Computed values

Calculations on Sc2Ni2Si [Immm] with r2SCAN meta-GGA yield an atomic volume of 15.3 Å³ per atom.

Experiment gives ZrTe3 (P21/m) a volume of 28.95 Å³/atom (293 K, diffraction). With optB88-vdW, we obtain for ZrTe$_3$ [P2$_1$/m, no. 11] an atomic volume of 30.0 Å³ per atom.

With r2SCAN meta-GGA, we obtain for AgRuTe$_4$ [P2/m, no. 10] an atomic volume of 27.2 Å³ per atom.

Experimentally, Ca5Ag3 (I4/mcm) has a volume of 30.32 Å³/atom (diffraction). With r2SCAN meta-GGA, we obtain for Ca$_5$Ag$_3$ [I4/mcm, no. 140] an atomic volume of 29.6 Å³ per atom.